formula	symmetry	case	theory	result	experiment
Sc4IrCu2Zn	R-3m	(10-10) surface, 6.6 Å film	MACE-MPA-0 (machine-learned potential)	γ_surf 1.42 J m-2	-
trivanadium tetrasulfide (V3S4)	P63/m	-	r2SCAN	a 9.089 Å; lattice parameter c 3.233 Å	a = 9.118, c = 3.304 Å (295 K, diffraction)